compound	space group	case	method	result	lab value
zirconium nickel silicide (ZrNi$_{2}$Si$_{2}$)	I4/mmm, no. 139	-0.75% uniaxial strain along [001]	r²SCAN	mean atomic volume 13.5 Å3/atom	unstrained ZrNi2Si2 (I4/mmm): volume 13.61 Å³/atom (diffraction)
ZnY$_{2}$GeO$_{6}$	R3, no. 146	-	SevenNet-0 (machine-learned potential)	frequency of the lowest Γ-point optical mode (negative values denote imaginary frequencies) 134.6 cm⁻¹	-
rock-salt TiN	Fm-3m	+0.5% biaxial strain in the (001) plane	r²SCAN+D3(BJ)	DOS within ~0.2 eV of E$_{F}$ 0.402 states/eV per atom; mean carrier speed at the Fermi energy 7.342 10⁵ m/s; directionally averaged bare plasma frequency 7.883 eV; intraband plasma frequency ω$_{p}$ (E ∥ ab) 7.855 eV; Drude ħω_p (c-axis component) 7.937 eV; orientation-averaged ρλ product 6.024 10⁻¹⁶ Ω m²	unstrained TiN (Fm-3m): plasma energy 7 eV
Mg$_{3}$Pd$_{2}$Ag$_{3}$ intermetallic	P-62m, no. 189	-	AM05	mean atomic volume 16.8 Å3/atom	-